Crystal, Symmetry, Case, Functional, Average volume per atom [Å³/atom], measured
Ca2Pd3, Immm, -, r²SCAN, 21.0, -
wurtzite AlP, P6₃mc, "biaxial ε∥ = +0.8%, (0001) plane", GGA-PBEsol, 20.7, -
K2PtS2, Cmc21, -, GGA-PBEsol, 24.3, K2PtS2 (Immm): volume 23.82 Å³/atom (diffraction)
PdSi₃Sr, I4mm, -, GGA-PBEsol, 18.2, -
B2 IrY, Pm-3m, -, HSE, 19.8, volume 19.65 Å³/atom (diffraction)
O₄WY, Cmmm, "biaxial ε∥ = -3%, (001) plane", HSE, 12.4, -
Al₅CoY, P4/mmm, uniaxial strain ∥ [100]: +3%, GGA-PBEsol, 17.2, -
KAgTe, P-62m, -, r²SCAN, 28.4, -
WNi3Cu2, P4/mmm, -, r²SCAN, 11.7, -
Nb₂RhV, P4/mmm, -, GGA-PBEsol, 15.4, -
Al₂InSrZn, Imm2, -, HISS, 22.6, -
RbAgCl2, P4/nmm, -, DFT-LDA, 26.5, -